GeBiSbTe₄ [R3m] by r2SCAN+rVV10 -> theoretical smallest direct gap 0.436 eV [lab value: GeBiSbTe4 (trigonal, R-3m): band gap = 0.2 eV]
AlBSb₂ [Amm2] by PBE+D3(BJ) -> theoretical band gap 0.0 eV
KLaHfNbO₆ [F4̄3m], P = 2.5 GPa by AM05 -> density of states within about 0.2 eV of the Fermi level 0.231 states/eV per atom
TaPbS₂ [P6₃/mmc], (0001)-plane biaxial strain: -0.8% by SCAN (remark: doubtful) -> density of states within about 0.2 eV of the Fermi level 0.363 states/eV per atom
GeSiN2O [Cm], -0.5% biaxial strain in the (001) plane by MACE-MPA-0 (machine-learned potential) -> volume 13 Å³ per atom
Ga₄N [Pm3̄m], fixed Ni₄N cell by WC -> density of states within about 0.2 eV of the Fermi level 0.302 states/eV per atom
Cs₄PdNiSb₄ [C2/m] by GGA-PBEsol -> mean distance from the Sb site to its 3 nearest neighbours 2.657 Å
MoS₂, isolated sheet, ε_biax = -1.6% in plane by GGA-PBE -> energy relative to the unstrained cell 8.206 meV/atom, mean in-plane stress, positive in tension -2.900 N/m
Hg₅SeTe₄ [R3m] by Stillinger-Weber (force field) -> elastic constant C44 13.57 GPa, Poisson's ratio (Hill average) 0.346, longitudinal speed of sound in a polycrystal 2.807 km/s, transverse speed of sound in a polycrystal 1.361 km/s, elastic Debye temperature 142.7 K
CsZnCrF₆ [Imma] by PBE+U -> lattice constant a 7.415 Å, lattice constant b 7.474 Å, lattice constant c 10.64 Å
MoPt₂Si₃ [Pmc2₁], (001)-plane biaxial strain: +1% by GGA-PBEsol -> density of states within about 0.4 eV of the Fermi level 0.212 states/eV per atom, energy relative to the unstrained cell 3.841 meV/atom, mean in-plane stress, positive in tension 4.132 GPa
Mo₂SeTe₃ [P3m1] by r2SCAN+rVV10 -> formation energy -0.4 eV per atom
Sr₃VO₅ [I4/mcm] by PBE+U -> formation energy -2.9 eV per atom
TiNiP₂S₆ [C2] by rev-vdW-DF2 -> formation energy -0.6 eV per atom
Nb₃MoO₈ [Cmmm], (100)-plane biaxial strain: -1% by r²SCAN -> lattice constant a 6.819 Å, lattice constant b 6.953 Å, lattice constant c 5.852 Å, density 6.016 g/cm³, mean distance to the nearest neighbour 1.999 Å, shortest distance from Nb to its first shell of neighbours 1.979 Å
Ag [Fm-3m] by GGA-PBEsol -> volume 17 Å³ per atom [lab value: volume = 16.87 Å³/atom (diffraction)]